DFT results

* AgF<sub>2</sub> [#140]: r2SCAN meta-GGA volume 13.8 Å³ per atom; vs measured: AgF2 (Pbca): volume 13.59 Å³/atom (diffraction)